First-principles data

We ran hybrid DFT (HSE06) on As₂B₇Sb₅ in R3m, no. 160 and found that its theoretical band gap is 1.23 eV.

We ran HISS on HfMg₂O₆Ti in R3, no. 146 (uniaxial [0001] strain of +1.5%, laterally clamped) and found that its theoretical band gap is 6.15 eV.

We ran optB88-vdW on GaInYZr in P4mm, no. 99 and found that its theoretical band gap is 0.00 eV.

When 2H-Se₂W (biaxially strained by +0.75% in the (0001) plane) is calculated with DFT (LDA), the theoretical band gap is 0.91 eV. In the lab, unstrained Se2W (2H, P63/mmc) shows a band gap of 1.2 eV.

When NaLuO2 in P63/mmc is calculated with WC, the theoretical band gap is 3.42 eV.

When AsGaNa in C2/m, no. 12 is calculated with M06-SX, the theoretical band gap is 0.80 eV.

We ran vdW-DF3-opt2 on PtO2 in Pa-3 and found that its theoretical band gap is 0.00 eV. Measurements on PtO2 (P-3m1) find a band gap of 1.8 eV (nanostructure, quoted from Jin et al.).

We ran hybrid DFT (HSE06) on Ag₄KRb₃Se₄ in I4mm, no. 107 (+1.8% shear, axes [001] and [110]) and found that its theoretical band gap is 1.38 eV.

When NTa₂Zr in P4/nmm, no. 129 is calculated with DFT (r2SCAN), the theoretical band gap is 0.00 eV.

When Cr₂La₂O₃Se₂ in I4/mmm, no. 139 (at the lattice parameters of La₂Cr₂O₃S₂) is calculated with DFT (r2SCAN), the theoretical band gap is 0.00 eV.

We ran hybrid DFT (HSE06) on CaMoO₄ in Cmcm, no. 63 and found that its theoretical band gap is 5.24 eV. In experiments on CaMoO4 (tetragonal scheelite, I41/a), the band gap is 4.5 eV (single crystal, optical absorption).

We ran PBEsol+D3(BJ) on ringwoodite (Mg₂O₄Si) (+3% uniaxial deformation along [111]) and found that its theoretical band gap is 4.59 eV. Measurements on unstrained Mg2O4Si (Pnma) find an optical gap of 8.4 eV (optical absorption and reflectivity).

When zincblende AsGa in F4̄3m, no. 216 is calculated with WC, the theoretical band gap is 0.36 eV. Experimentally, it has a band gap of 1.43 eV (bulk).

When CoGeMnZr in F4̄3m, no. 216 (biaxially strained by +3% in the (001) plane) is calculated with DFT (LDA), the theoretical band gap is 0.00 eV.

We ran DD-r²SCANH on α-HgS and found that its theoretical band gap is 2.35 eV. Measurements on HgS (P3221) find a band gap of 2.1 eV (red form).

We ran TPSS on F₆HfMg in Fm3̄m, no. 225 and found that its theoretical band gap is 8.07 eV.

When diamond cubic Si in Fd3̄m, no. 227 is calculated with DFT (r2SCAN), the theoretical band gap is 0.77 eV. Experimentally, Si (Fd-3m) has a band gap of 1.12 eV (diamond cubic, 300 K, absorptance spectroscopy with Tauc analysis).

When Pd4Pt4Ag in I4/mmm is calculated with hybrid DFT (HSE06), the theoretical band gap is 0.00 eV.

We ran hybrid DFT (HSE06) on Au2SnSb in R-3m (+0.75% biaxial strain in the (11-20) plane) and found that its theoretical band gap is 0.00 eV.

When Al₃Ir in Pm3̄n, no. 223 is calculated with hybrid DFT (HSE06), the theoretical band gap is 0.00 eV.

When BiCs₂PSr₂ in P4mm, no. 99 is calculated with RS-DDH, the theoretical band gap is 1.80 eV.

When Al₂Ga₂InSb₅ in I4̄m2, no. 119 is calculated with revTPSS, the theoretical band gap is 0.42 eV.

We ran DFT (PBEsol) on ordered Ge₀.₂Si₀.₈C in I4̄, no. 82 and found that its theoretical band gap is 1.36 eV.

We ran TPSSh on MgZnO2 in I41/amd (at 2.5 GPa) and found that its theoretical band gap is 3.01 eV. In experiments on Mg0.5Zn0.5O (alloy), the band gap is 4.5 eV (film, metastable solid solution).